Simulation summary

Crystal & Symmetry & Functional & Remark & Theoretical band gap [eV] & lab value \\
\hline
Ta3CrS6 & P6322 & DFT (r2SCAN) & - & 0.00 & band gap = 0 eV (metallic, no gap) \\
Cu2CdGeSe2S2 & Fmm2 & hybrid DFT (HSE06) & - & 1.22 & - \\
Ca2ZrSnO6 & R3 & hybrid DFT (HSE06) & - & 5.99 & - \\
FePO4F & C2/c & r²SCAN+U & - & 0.00 & - \\
Ca4YbO10B3 & Cm & hybrid DFT (HSE06) & - & 4.68 & - \\
MgBaH4 & Cmcm & GW (G0W0@r²SCAN) & - & 4.35 & - \\
Bi2Te3 (bismuth(III) telluride) & R-3c & hybrid DFT (HSE06) & - & 0.82 & Bi2Te3 (rhombohedral tetradymite, R-3m): band gap = 0.15 eV (spectroscopy) \\
Tm3NdS6 & P21/m & hybrid DFT (HSE06) & 4f levels left out & 1.79 & - \\
In2Pd9Fe & P4/mmm & hybrid DFT (HSE06) & - & 0.00 & - \\
Zn2Pt3Y & P6/mmm & DFT (r2SCAN) & - & 0.00 & - \\
Ruddlesden-Popper Co3Nd4O10 & P21/c & hybrid DFT (HSE06) & 4f levels left out & 0.00 & - \\
BaIrO2 & Cmcm & hybrid DFT (HSE06) & - & 0.00 & - \\